Gd2AsO5 [P4/n] by DFT-r2SCAN => density 7.60 g/cm³, energy above competing phases 41 meV/atom, cohesive energy 6.04 eV/atom
Ti3ZrN [Pm-3m], (100) surface by DFT-r2SCAN => surface energy 1.67 J/m2
Ti2Ni3Li5O10 [P-1] by r²SCAN+U => volume 8.8 Å³/atom
In3Se4 [R-3m] by r²SCAN, for the best-conducting or the mean polarisation => photon energy at which transitions between bands give an ε2 of 1 for the best-conducting or the mean polarisation 1.04 eV
Al6Cu6Tb [Immm] by DFT-r2SCAN => mean ε2 of the transitions between bands from 800 to 2500 nm 32.8, mean absorption of a small sphere in water from 700 to 1350 nm 5.0 μm² per μm³, mean absorption of a small sphere in water from 400 to 700 nm 13.8 μm² per μm³
Cd3K2Cs2O5 [P-1] by DFT-HSE06 => calculated band gap 2.56 eV
HgBi2 [P-3m1], (11-20) surface by r²SCAN+rVV10 => work function 4.12 eV
Bi10Te3 [R-3m] by DFT-r2SCAN => width of the hyperbolic range of photon energy 0.00 eV, chroma C* 5, lightness L* 87, redness a* -3, yellowness b* -4, share of sunlight that a flat surface absorbs 35 %
AgPd4Pr [P4/mmm] by DFT-r2SCAN => density 10.57 g/cm³, energy above competing phases 28 meV/atom, states at Fermi level 0.40 per eV per atom
tungsten(IV) chloride (WCl4) [C2/m] by rev-vdW-DF2 => density 4.68 g/cm³, energy above competing phases -24 meV/atom; vs observed: density 4.624 g/cm³ (298 K)
TiTa5C6 [C2/m] by DFT-r2SCAN => calculated band gap 0.00 eV
TiGdSbO6 [P312] by DFT-r2SCAN => bulk modulus 158 GPa
wurtzite magnesium telluride by r²SCAN+rVV10 => volume 33.4 Å³/atom; vs observed: volume 33.00 Å³/atom (diffraction)
Cu7Ni [Fm-3m] by r²SCAN, with independent particles => film's extinction coefficient k at 193 nm 1.72, film's refractive index n at 193 nm 1.09, thickness for an optical density of 3 at 193 nm 65 nm
LiInGe2O6 [C2/c] by DFT-r2SCAN => density 4.97 g/cm³, energy above competing phases 10 meV/atom, cohesive energy 4.77 eV/atom
Si3As4 [P-43m] by HSE06, on the structure from r²SCANh, of the electrons alone, at long wavelengths => refractive index in HSE06 3.549, birefringence in HSE06 0.000